Computed values

crystal, symmetry, case, functional, remark, result, observed
C15 ZrV2, Fd-3m, "(001)-plane biaxial strain: -3.6%, cell clamped out of plane", PBEsol, -, "density of states within about 0.2 eV of the Fermi level 1.561 states/eV per atom; energy relative to the unstrained cell 43.91 meV/atom; mean in-plane stress, positive in tension -13.50 GPa", -
LuTe, Fm-3m, keeping the LaTe lattice, PBEsol, without LO-TO splitting, top optical phonon 91 cm-1, -
HfZr3O8, P-4m2, -, revPBE, doubtful, hole mass (harmonic mean over directions) 1.629 m_e, -
CrReS6, P4/m, pressurized to 10 GPa, PBEsol, -, density of states within about 0.2 eV of the Fermi level 0.415 states/eV per atom, -
CoCl2, -, "sheet, +1.5% uniaxial strain along a shortest lattice vector", PW91, -, lowest optical phonon at the zone centre (negative if imaginary) 151.4 cm⁻¹, -
W2MoS6, -, "sheet, under an in-plane biaxial strain of -0.5%", rVV10, -, ionization energy 5.89 eV, -
HfO2, P6222, -, SevenNet-l3i5+D3(BJ) (machine-learned potential), -, volume 24.8 Å³/atom, HfO2 (P21/c): volume 11.53 Å³/atom (diffraction)
Sr2TiMnO6, P4/mmm, pressurized to 4 GPa, HSE06, not the ground state, largest spin moment on one atom 2.756 μB, -
SnPtS4, P-3m1, -, LDA, -, mean electron mass 0.39 m_e, -
In5GaN6, Cm, uniaxial [001] strain of -0.8%, LDA, -, longest distance from N to its first shell of neighbours 2.163 Å; mean transverse strain 0.269 %, -
ScBi2FeO6, R3, -1% biaxial strain in the (0001) plane, PBEsol, -, lattice constant a 5.587 Å; lattice constant c 14.20 Å; density 7.977 g/cm³; mean distance to the nearest neighbour 2.054 Å; shortest distance from O to its first shell of neighbours 1.948 Å; longest distance from O to its first shell of neighbours 2.458 Å, -
Ge5SiN8, I-4, -, r2SCAN, -, mean electron mass 0.26 m_e, -